orthorhombic GeNi (Pnma) by PET-OMAD-S (machine-learned potential) => volume 13.1 Å3/atom; vs experimental value: volume 13.40 Å³/atom (diffraction)
GaO₆Sc₃ (R3) by SevenNet-l3i5+D3(BJ) (machine-learned potential) => volume 11.2 Å3/atom
Hf3Ti4N7 (R-3m), at 8 GPa by SCAN => volume 10.0 Å3/atom
CoGe₄NiPt₂ (Pm) by PET-OMat-S (machine-learned potential) => volume 15.2 Å3/atom
K2Te (Fm-3m) by PBEsol => volume 43.7 Å3/atom; vs experimental value: volume 45.15 Å³/atom (diffraction)
NbSi₆TiV (P2) by SevenNet-l3i5 (machine-learned potential) => volume 14.0 Å3/atom
HfO₆Si₂ (C222) by MACE-MPA-0+D3(BJ) (machine-learned potential) => volume 16.9 Å3/atom
LiMg₇ (P-6m2) by LDA => volume 21.2 Å3/atom
O₆PbRu₂Sr (I-42m), (110) biaxial strain, ε = -2% by PBEsol => volume 11.8 Å3/atom
HfO₆Pb₂Ti (P4/mmm) by MACE-MPA-0 (machine-learned potential) => volume 13.5 Å3/atom
SnSi4CGe4 (Cm), +0.8% biaxial strain in the (001) plane by r²SCAN => volume 20.0 Å3/atom
Al₂Ge₂Te₅ (P-3m1) by LDA => volume 25.5 Å3/atom